First-principles data

1. Cu2InAlSeS3 [P1]: DFT (LDA) volume 19.7 Å³/atom
2. cubic AlCu2 [Fm-3m]: r2SCAN-L density of states within about 0.2 eV of the Fermi level 0.399 states/eV per atom, mean Fermi velocity 10.79 10⁵ m/s
3. tetragonal SiS2: DD-r2SCANH calculated smallest direct gap 4.864 eV
4. trigonal Zn2SrP2 [P-3m1], at p = 12 GPa: DFT (PBEsol) (remark: without LO-TO splitting) top optical phonon 348 cm-1; vs measured: Zn2SrP2 (P-3m1): highest zone-centre phonon = 313 cm⁻¹ (film, Raman)
5. cubic Al2RuHf [F-43m]: RPA@r2SCAN energy of formation -0.49 eV/atom
6. tetragonal GaCsTe2 [P42/m]: hybrid DFT (HSE06) (remark: doubtful: it includes the strain energy of another functional's geometry) energy relative to the C2/c structure 25.04 meV/atom
7. tetragonal Al3CuAs2Te2 [P-4m2], in the CuGa3As2Te2 lattice: BEEF-vdW (remark: without LO-TO splitting) top optical phonon 356 cm-1
8. cubic CdCaRb2F6 [Fm-3m]: SevenNet-l3i5+D3(BJ) (machine-learned potential) shear modulus (Hill average) 26.02 GPa, Young's modulus (Hill average) 66.99 GPa, elastic constant C11 106.0 GPa, elastic constant C12 25.76 GPa, elastic constant C44 19.33 GPa, Poisson's ratio (Hill average) 0.287
9. hexagonal GaW2C [P63/mmc], at p = 3 GPa: MACE-MPA-0 (machine-learned potential) (remark: without LO-TO splitting) top optical phonon 406 cm-1
10. cubic GaB3N4 [P-43m]: DFT (PBEsol) birefringence (extraordinary less ordinary index) 0.000
11. cubic InFe2Nb [Fm-3m]: DFT (PBEsol) energy of formation -0.04 eV/atom
12. tetragonal Nb4Ta [I4/mmm]: PET-OMAD-S (machine-learned potential) energy of formation 0.00 eV/atom
13. rhombohedral TiCu2Br6 [R-3]: r2SCAN+rVV10 energy of formation -1.08 eV/atom
14. tetragonal Zn2Ru4NbGe [P4/mmm]: DFT (PBEsol) density of states within about 0.2 eV of the Fermi level 0.800 states/eV per atom, shear modulus (Hill average) 99.75 GPa, Young's modulus (Hill average) 262.8 GPa, elastic constant C11 384.6 GPa, elastic constant C12 136.9 GPa, elastic constant C13 193.4 GPa
15. Ir4P4Te3S [R3]: r2SCAN+D3(BJ)-ATM volume 17.7 Å³/atom
16. monoclinic Al2ZnSeS3 [Cm]: PET-OMat-S (machine-learned potential) volume 21.9 Å³/atom
17. tetragonal Nb3Ta2Ti [P4/mmm], uniaxial strain ∥ [110]: -1.5%: CHGNet 0.3.0 (machine-learned potential) (remark: without LO-TO splitting) top optical phonon 142 cm-1
18. orthorhombic SnNi4Y2Si3 [Amm2]: DFT (r2SCAN) calculated band gap 0.00 eV
19. Cd2Zn2SSe3 [P3m1]: r2SCAN+D3(BJ) volume 24.5 Å³/atom
20. Hf2Sn3S10 [P-3m1]: DFT (LDA) mean electron mass 0.50 m_e
21. Sc3CuO6 [P-1]: DFT (r2SCAN) (remark: without LO-TO splitting) top optical phonon 682 cm-1
22. tetragonal HfZnN2 [I-42d], +0.8% (001) biaxial strain: r2SCAN+D3(BJ) lowest optical phonon at the zone centre (negative if imaginary) 138.7 cm⁻¹, mean electronic relative permittivity 6.262, long-wavelength refractive index (mean over directions) 2.502, birefringence (extraordinary less ordinary index) 0.042
23. PtAgCu3 [Cm]: vdW-DF-cx density of states within about 0.4 eV of the Fermi level 0.346 states/eV per atom
24. SnSi4O9 [C2]: MACE-MPA-0 (machine-learned potential) shear modulus (Hill average) 55.06 GPa, Young's modulus (Hill average) 141.6 GPa, Poisson's ratio (Hill average) 0.286, longitudinal speed of sound in a polycrystal 6.887 km/s, transverse speed of sound in a polycrystal 3.769 km/s, elastic Debye temperature 554.7 K
25. Mg6Pd2Ga [P-3m1]: PET-MAD-S 1.6 (machine-learned potential) lowest optical phonon at the zone centre (negative if imaginary) 22.24 cm⁻¹
26. cubic TiFr2Cl6 [Fm-3m]: r2SCAN+D3(BJ) static permittivity 5.7
27. tetragonal Mo5Ti3 [P-4m2]: DFT (LDA) calculated band gap 0.00 eV
28. WNb2Al [P4/mmm]: PET-OMAD-S (machine-learned potential) volume 16.6 Å³/atom
29. rhombohedral Ga4P3Bi [R3m]: hybrid DFT (HSE06) (remark: doubtful: it includes the strain energy of another functional's geometry) energy of formation -0.30 eV/atom
30. tetragonal CoMoTiHf [P4mm], in the HfTiMoPt lattice: r2SCAN+rVV10 calculated band gap 0.00 eV
31. hexagonal InAg5 [P-62m]: DFT (r2SCAN) energy of formation -0.04 eV/atom
32. CaSnF6 [P312], at 16 GPa: G0W0+BSE binding energy of the lowest direct exciton 2.030 eV, energy of the lowest bright exciton 8.031 eV, refractive index at 589 nm with excitons 1.523